Computed values

compound  space group  method  remark  result  experiment
hexagonal V3P2S  #194  DFT (r2SCAN)  -  largest local moment 1.39 Bohr magnetons; volume magnetization μ0M 0.00 T; modulus of the electron spin polarization P(EF) 0.00 %; energetic preference for ferromagnetism over the lowest-lying alternative ordering -84 meV per magnetic atom  -
cubic Ba7Ni2O9  #225  r²SCAN+U  -  largest local moment 1.69 Bohr magnetons; volume magnetization μ0M 0.00 T; energetic preference for ferromagnetism over the lowest-lying alternative ordering -20 meV per magnetic atom  -
orthorhombic MnZn3  #62  DFT (r2SCAN)  -  largest local moment 3.71 Bohr magnetons; volume magnetization μ0M 0.00 T; modulus of the electron spin polarization P(EF) 0.00 %; energetic preference for ferromagnetism over the lowest-lying alternative ordering -59 meV per magnetic atom  MnZn3 (α): ordered moment = 2.5 μB (for Mn, neutron diffraction)
BeMn(BO3)2  R-3  r²SCAN+U  the magnetic order is undecided  largest local moment 2.66 Bohr magnetons; volume magnetization μ0M 0.46 T; energetic preference for ferromagnetism over the lowest-lying alternative ordering 0.0 meV per magnetic atom  -
Ta3Fe3O  Fd-3m  DFT (r2SCAN)  -  largest local moment 2.66 Bohr magnetons; volume magnetization μ0M 0.90 T; modulus of the electron spin polarization P(EF) 29 %; energetic preference for ferromagnetism over the lowest-lying alternative ordering 117 meV per magnetic atom  -
Ni4O5  I4/m  DFT (r2SCAN)  -  largest local moment 1.28 Bohr magnetons; volume magnetization μ0M 0.00 T; modulus of the electron spin polarization P(EF) 0.00 %; energetic preference for ferromagnetism over the lowest-lying alternative ordering -54 meV per magnetic atom  -
TiCrSi4  F222  DFT (r2SCAN)  -  largest local moment 1.33 Bohr magnetons; volume magnetization μ0M 0.00 T; modulus of the electron spin polarization P(EF) 0.00 %; energetic preference for ferromagnetism over the lowest-lying alternative ordering -13 meV per magnetic atom  -
cubic FeCo2Be  #225  OFR2  -  largest local moment 2.51 Bohr magnetons; volume magnetization μ0M 1.31 T; modulus of the electron spin polarization P(EF) 16 %; energetic preference for ferromagnetism over the lowest-lying alternative ordering 117 meV per magnetic atom  -
orthorhombic CoNi2  #63  DFT (r2SCAN)  -  largest local moment 2.03 Bohr magnetons; volume magnetization μ0M 1.21 T; modulus of the electron spin polarization P(EF) 68 %; energetic preference for ferromagnetism over the lowest-lying alternative ordering 38 meV per magnetic atom  -
tetragonal NaFe2V3O8  #96  r²SCAN+U  -  largest local moment 3.73 Bohr magnetons; volume magnetization μ0M 0.31 T; energetic preference for ferromagnetism over the lowest-lying alternative ordering -162 meV per magnetic atom  -
orthorhombic K3NiO4  #42  r²SCAN+U  -  largest local moment 2.08 Bohr magnetons; volume magnetization μ0M 0.43 T; energetic preference for ferromagnetism over the lowest-lying alternative ordering 2 meV per magnetic atom  -
GdLu3O6  Ibca  DFT (r2SCAN)  the magnetic order is undecided  largest local moment 6.84 Bohr magnetons; volume magnetization μ0M 0.57 T; energetic preference for ferromagnetism over the lowest-lying alternative ordering 0.0 meV per magnetic atom  -
PuNbO5  C2/m  DFT (r2SCAN)  -  largest local moment 2.61 Bohr magnetons; volume magnetization μ0M 0.00 T; energetic preference for ferromagnetism over the lowest-lying alternative ordering -11.2 meV per magnetic atom  -
hexagonal CoNiCu2  #187  DFT (r2SCAN)  the magnetic order is undecided  largest local moment 1.94 Bohr magnetons; volume magnetization μ0M 0.55 T; modulus of the electron spin polarization P(EF) 36 %; energetic preference for ferromagnetism over the lowest-lying alternative ordering 18 meV per magnetic atom  -
orthorhombic BiNiO3  #19  r²SCAN+U  -  largest local moment 1.69 Bohr magnetons; volume magnetization μ0M 0.00 T; energetic preference for ferromagnetism over the lowest-lying alternative ordering -14 meV per magnetic atom  BiNiO3 (P-1): ordered moment = 1.76 μB (for Ni, 5 K, neutron powder diffraction)
rhombohedral ZnMn3O7  #148  DFT (r2SCAN)  the magnetic order is undecided  largest local moment 2.50 Bohr magnetons; volume magnetization μ0M 0.90 T; energetic preference for ferromagnetism over the lowest-lying alternative ordering 0.0 meV per magnetic atom  -